First-principles data

crystal	space group	case	functional	remark	result	measured
SnSi5Ge6	P3m1	In substituting for Sn, 1 in 4	DFT-LDA	doubtful	net spin magnetization integrated over the cell 0.000 μB; maximum local spin moment 0.000 μB	-
tetragonal Zr2TaC2N(001) surface	#139	20.5 Å slab	r2SCAN meta-GGA	-	WF 2.77 eV	-
WMoSe4	Pmmn	sheet, 1 layer	optB88-vdW	-	hole effective mass (harmonic mean over directions) 0.563 m_e	-
θ-tantalum mononitride(11-20) surface	-	4.4 Å slab	DFT (PBE)	-	surface energy σ 3.15 J m⁻²	-
monoclinic TiSnSSe3	#6	two-dimensional (2D) nanosheet, 2L	r2SCAN+D3(BJ)	-	near-Fermi-level density of states (DOS, window half-width ≈ 0.2 eV) 0.181 states/eV per atom	-
tetragonal lithium orthothiophosphate	#121	neutral V_Li center (site 2 of 2), 32-site supercell, all Δμ = 0 relative to the elemental phases	r2SCAN meta-GGA	-	E_f 3.91 eV	-
monoclinic arsenic(III) telluride	#12	two-dimensional (2D) nanosheet, 2L	r2SCAN+D3(BJ)	-	IP 4.87 eV	-
orthorhombic magnesium silicon nitride(010) surface	#33	6.5 Å slab	HSE06 hybrid DFT	-	electron affinity 2.39 eV	-
trigonal ordered In0.5Ga0.5P	#156	-	DFT (PBE)	-	lattice parameter a 4.041 angstrom; lattice parameter c 6.675 angstrom; ρ_calc 4.337 g/cc; average distance from each atom to its closest neighbor 2.437 angstrom; minimum nearest-neighbour distance 2.387 angstrom	-
trigonal MgCdZnTe3(11-20) surface	#156	9.1 Å slab	PBEsol+D3	doubtful: it includes the strain energy of another functional's geometry	surface energy σ 0.47 J m⁻²	-
trigonal ordered ZnS0.5Se0.5	#156	biaxially strained by +3% in the (0001) plane	HSE06@PBE	-	calculated largest energy gap near the Fermi level 2.410 eV; calculated gap between the highest occupied and lowest unoccupied levels 2.410 eV	-
tetragonal FeCu(110) surface	#123	5.2 Å slab	EAM (force field)	-	surface energy σ 1.53 J m⁻²	-
orthorhombic ordered Ga0.2Al0.8As(100) surface	#44	6.0 Å slab	DFT (PBEsol)	-	surface energy σ 0.84 J m⁻²	-
Ti2AlGaO6	R3	-	DFT (PBEsol)	-	ρ_calc 4.866 g/cc; average distance from each atom to its closest neighbor 1.920 angstrom; lattice parameter a 5.024 angstrom; lattice parameter c 13.51 angstrom; average bond length from Ga to its 6 closest atoms 2.035 angstrom; average bond length from Ti to its 6 closest atoms 2.038 angstrom	-
tetragonal ordered Ge0.5SiSn0.5C(100) surface	#119	6.9 Å slab	MACE-MPA-0 (machine-learned potential)	-	surface energy σ 1.06 J m⁻²	-
YNbPd	-	(110) slab, ~9 Å thick	DFT (PBEsol)	-	calculated energy band gap 0.00 eV	-
orthorhombic HfTiCSi(010) surface	#26	9.6 Å slab	DFT-LDA	-	WF 4.19 eV	-
cuprite-type argentous oxide	-	-	SevenNet-l3i5 (machine-learned potential)	-	cell volume per atom 18.9 Å3/atom	volume = 17.50 Å³/atom (diffraction)
rhombohedral AuCu3(11-20) surface	#166	4.0 Å slab	EAM (force field)	-	surface energy σ 1.62 J m⁻²	-
InGaNAs	-	(11-20) film, about 7 Å thick (on the ordered crystal's own axes), with Sb for the outermost As	DFT-LDA	-	electron affinity 4.44 eV	-
monoclinic ordered Ti1.5Zr1.5N2	#8	-	PET-OMat-S (machine-learned potential)	-	E_f -1.40 eV atom⁻¹	-
ZnCr2O4	Fd-3m	neutral Zn vacancy, 28-atom cell, from the pure elements	DFT (PBE)	not the ground state; doubtful: it includes the strain energy of another functional's geometry	E_f 2.50 eV	-
orthorhombic Ti2CuAl	#65	neutral Ti_Al center, 32 atoms/cell	DFT (PBEsol)	-	near-Fermi-level density of states (DOS, window half-width ≈ 0.4 eV) 1.006 states/eV per atom	-
MgZn2-type Be2Cr	-	-	DFT-LDA	doubtful	calculated energy band gap 0.00 eV	-